When K2SO4 (Pnma) is measured, a = 7.423, b = 5.722, c = 10 Å (50 K, diffraction, on the paper's own axes). At the optB88-vdW level, β-potassium sulfate shows a unit-cell edge length a of 7.441 angstrom, a unit-cell edge length b of 5.733 angstrom and a c of 10.029 angstrom. When NbO2 (I41/a) is measured, a = 13.696, c = 5.981 Å (diffraction). According to DFT (LDA), alpha-NbO2 [I41/a] has a unit-cell edge length a of 13.508 angstrom and a c of 5.965 angstrom. As measured, ZnS2 (Pa-3) has a = 5.954 Å (pyrite, synthesized under high pressure). According to revPBE+D3, pyrite-type zinc disulfide has a unit-cell edge length a of 5.873 angstrom. Measurements on Pd2Ge (P-62m) find a = 6.712, c = 3.408 Å (Fe2P type). According to BLYP, hexagonal Pd2Ge has a unit-cell edge length a of 6.846 angstrom and a c of 3.660 angstrom. Experiment gives CuGaO2 (R-3m) a = 2.98 Å (delafossite). At the DFT-PBEsol level, delafossite copper gallium oxide shows a unit-cell edge length a of 2.971 angstrom and a c of 17.110 angstrom. When Li2MoO4 (R-3) is measured, a = 14.338, c = 9.588 Å. According to PBE0, phenacite-type lithium molybdate has a unit-cell edge length a of 14.360 angstrom and a c of 9.569 angstrom. When ZnSb2O6 (P42/mnm) is measured, a = 4.653, c = 9.28 Å (single crystal, X-ray diffraction). At the PBE+D3 level, ZnSb2O6 (zinc antimonate) [P4_2/mnm, tetragonal] shows a unit-cell edge length a of 4.713 angstrom and a c of 9.387 angstrom. When RbCoF3 (Pm-3m) is measured, a = 4.141 Å (cubic perovskite, 298 K). At the vdW-DF3-opt2 level, perovskite rubidium cobalt fluoride shows a unit-cell edge length a of 4.111 angstrom. Experimentally, CsGeBr3 (R3m) has a = 7.899, c = 9.998 Å (powder X-ray diffraction). At the revPBE+D3 level, rhombohedral CsGeBr3 [R3m] shows a unit-cell edge length a of 7.905 angstrom and a c of 9.918 angstrom. Experimentally, SiP (Cmc21) has a = 3.526, b = 20.563, c = 13.666 Å (293 K, diffraction, on the paper's own axes). At the hybrid DFT (HSE06) level, orthorhombic silicon phosphide [Cmc2_1, orthorhombic] shows a unit-cell edge length a of 3.514 angstrom, a unit-cell edge length b of 20.444 angstrom and a c of 15.588 angstrom. In the lab, TaC (Fm-3m) shows a = 4.45 Å. At the optB86b-vdW level, B1 tantalum carbide shows a unit-cell edge length a of 4.462 angstrom. At the DFT-PBE level, KEuSiS4 [P21] shows a unit-cell edge length a of 6.620 angstrom, a unit-cell edge length b of 6.720 angstrom, a c of 8.751 angstrom and a lattice angle β of 107.12 degrees.